First-principles data

Compound	Symmetry	Theory	E_f [eV per atom]	observed
VPt3	Pmmn	r2SCAN	-0.5	VPt3 (I4/mmm): formation enthalpy -110 kJ/mol (direct synthesis calorimetry at 1473 K)
In12Ga3Sn	Pmmm	r2SCAN	0.1	-
Mg3PdAl3Sn2	P-62m	r2SCAN	-0.3	-
LiTl2TaS4	C2	r²SCAN+rVV10	-0.9	-
Sr2AuSn3	Cm	r2SCAN	-0.6	-
Pt3Al7	Im-3m	r2SCAN	-0.8	-
Yb6Cu23	Fm-3m	r2SCAN	-0.1	-
YWO4Br	P-1	r2SCAN	-2.7	-